alpha-UH2O4, +3% biaxial strain in the (100) plane | r²SCAN (remark: doubtful: two programs disagree under PBEsol) | avg. NN distance rNN: 1.321 Å | shortest U nearest-neighbour distance: 1.784 Å | distance from U to its farthest first-shell neighbor: 1.784 Å
CoNi7B4 in Amm2 | r²SCAN | electronic density of states near the Fermi level (within about 0.4 eV): 0.623 states/eV per atom | electron spin polarization in an energy window around EF: -11.36 % | largest local magnetic moment (spin contribution): 1.221 μB
GeSi5 in P3m1, no. 156, -2.4% uniaxial strain along [11-20] | Tersoff (force field) | strain energy per atom: 5.177 meV per atom | longitudinal stress in uniaxial tension (+) or compression (−): -3.327 GPa
LiAgCu4Ga2S8 in Amm2, +2% biaxial strain in the (010) plane, other dimensions held | LDA | electronic density of states near the Fermi level (within about 0.4 eV): 0.664 states/eV per atom
ScAg5As in P4/mmm | r²SCAN+rVV10 | formation energy from the elements: 0.04 eV per atom
BaLa5S8 in I-4 | PET-OMat-S (machine-learned potential) | bulk modulus B: 65 GPa
ZrAuF6 in Fm-3m, no. 225 | LAK (remark: doubtful: it includes the strain energy of another functional's geometry) | formation energy from the elements: -2.85 eV per atom
Mo2IrCo5 in Amm2, no. 38, +2.25% shear strain between [010] and [100] | r²SCAN (remark: doubtful: two programs disagree under PBEsol) | refractive index n (λ = 589 nm): 5.628 | extinction coefficient at 589 nm: 5.103 | extinction coefficient at 193 nm: 2.422
Ta2MoSe2Te4 in P3m1, no. 156 | PBEsol+DMFT | largest persistent d-electron local moment in the paramagnet: 0.081 μB | largest instantaneous d-shell magnetic moment: 1.803 μB | mass enhancement factor: 1.012
Pb2MgSe3 in Immm, no. 71, +2% biaxial strain in the (001) plane | HSE06 | average electron effective mass: 0.20 m_0
C8H18N2O4 in C2/m, no. 12, at 4.5 GPa | PET-OMat-S+D3(BJ) (machine-learned potential) | minimum optical phonon frequency ω_min at the Γ point (imaginary modes negative): -47.60 cm^-1
D022 NbNi3 | PET-MAD-S 1.6 (machine-learned potential) | average volume per atom: 12.0 A^3/atom [experiment: volume 12.14 Å³/atom (diffraction)]
Au3NbSe3Te in R3m | DD-RSH-CAM | calculated VBM–CBM gap: 1.60 eV
SrLa3Mg4 in Cmmm, no. 65 | r²SCAN | average volume per atom: 32.7 A^3/atom
hexagonal-diamond Ge in P63/mmc, +1.5% shear strain between [0001] and [1-100] | r²SCAN | strain energy per atom: 0.719 meV per atom | shear stress: 0.663 GPa
La2FeTiSe6 in Fm-3m, no. 225 | MACE-MPA-0 (machine-learned potential) | average volume per atom: 23.0 A^3/atom
Cu2GeTe3 in Cm, Cm order | PBEsol | average volume per atom: 26.5 A^3/atom
ZnN6 in C2, no. 5, at 4 GPa | TPSSh | onset of the high-absorption region (α ≥ 10/μm): 4.405 eV | power reflection coefficient at 589 nm: 12.68 % | refractive index n (λ = 589 nm): 2.106 | extinction coefficient at 589 nm: 0.000 | refractive index n (λ = 193 nm): 2.791 | extinction coefficient at 193 nm: 1.878
MoCo6Ti5 in Cmmm | PET-OMat-S (machine-learned potential) | minimum optical phonon frequency ω_min at the Γ point (imaginary modes negative): 111.6 cm^-1
UCr2 in Fd-3m, no. 227 | PET-OMat-S (machine-learned potential) | average volume per atom: 15.0 A^3/atom
ordered AgAlSTe0.5Se0.5 in P1, no. 1, P1 order with 50% unlike pairs | PET-OMat-S (machine-learned potential) | formation energy from the elements: -0.46 eV per atom
La2VNiO6 in R-3, no. 148, +0.5% biaxial strain in the (0001) plane | HSE06 (remark: not the ground state) | magnetic moment per atom: 0.30 Bohr magnetons per atom
Sc2VAsO8 in I-4, no. 82, -1% uniaxial strain along [001] | PBEsol | average volume per atom: 10.2 A^3/atom
Hf3Mn2Pd in P4/mmm, no. 123, -1% biaxial strain in the (110) plane | r²SCAN | lattice strain Δd/d0 of the (110) planes: 0.895 %